Pb3CdSeTe3 (space group Amm2) by DFT-r2SCAN (remark: doubtful: the gap is so narrow that the bands may be inverted) => hole mass (harmonic mean over directions) 0.147 m_e
CaLaBi6 (space group P4/mmm), In substituting for Bi (next to 8 Bi and 4 Ca), 1 in 24 by TM => density of states within about 0.4 eV of the Fermi level 0.571 states/eV per atom
InAl3P2Sb2 (space group P3m1), (11-20) surface, 8.3 Å film by DFT-PBEsol => ionization energy 5.1 eV
LaNb₂Ni₉ (space group C2/m, monoclinic) by HSE12s => density of states within about 0.4 eV of the Fermi level 0.743 states/eV per atom
InSn₃Se₄ (space group P4/mmm, tetragonal), (110) surface, d_slab = 8.9 Å by DFT-PBEsol => surface energy 0.3 J/m2
In₂Al₃PAs₄ (space group P1, triclinic), neutral point defect P_{As} (site 2 of 4), simulation box of 30 atoms by DFT-HSE06 => calculated widest gap near the Fermi level 1.947 eV, calculated gap between filled and empty levels 1.947 eV
Ca₂CdSb₂ (space group Cmc2₁, orthorhombic), (010) surface, d_slab = 8.6 Å by DFT (LDA) => calculated smallest direct gap 0.442 eV
wurtzite-stannite Cu₂CdGeS₄ (space group Pmn2₁, orthorhombic), point defect Ga_{Cd}, site fraction 1/4 by DFT-r2SCAN => calculated widest gap near the Fermi level 0.452 eV, calculated gap between filled and empty levels 0.000 eV; vs expt.: undoped Cu2CdGeS4 (Pmn21): band gap 2.04 eV (powder, external quantum efficiency edge)
UCoSn (space group P-62m, hexagonal), (10-10) surface, d_slab = 6.0 Å by DFT-PBEsol => net magnetic moment 0.6 μB/atom
Mg₃RuZn₈ (space group P3m1, trigonal), point defect Cd_{Mg} (next to 1 Mg, 3 Ru and 12 Zn), site fraction 1/9 by SOGGA => density of states within about 0.4 eV of the Fermi level 0.248 states/eV per atom
LaCo₂Zn₅ (space group Immm, orthorhombic), (010) surface, d_slab = 3.6 Å by DFT (LDA) (remark: doubtful) => density of states within about 0.2 eV of the Fermi level 0.663 states/eV per atom
YCo₄Sn₂Ge₄ (space group I-42m, tetragonal), (001) surface, d_slab = 12.5 Å by HSE12s (remark: doubtful: it includes the strain energy of another functional's geometry) => surface energy 1.5 J/m2
ZrNi₄P₂ (space group P4₂/mnm, tetragonal), neutral point defect Ni_{P}, simulation box of 28 atoms by DFT-r2SCAN => mean outward shift of the defect site's first shell of neighbours 0.077 Å, largest shift of a host atom 0.090 Å
PbSnSeTe (space group R-3m, rhombohedral), point defect S_{Te} (next to 6 Sn), site fraction 1/8 by DFT-PBEsol => substitution energy -0.1 eV
Pd₃Ag₂Sn (space group P2/m, monoclinic) by PET-OMat-S (machine-learned potential) => lowest optical phonon at the zone centre (negative if imaginary) 49.06 cm⁻¹
Ti4CuAl (space group P4/mmm), neutral Al-on-Cu antisite, 24-atom cell, from the pure elements by BEEF-vdW => formation energy -0.3 eV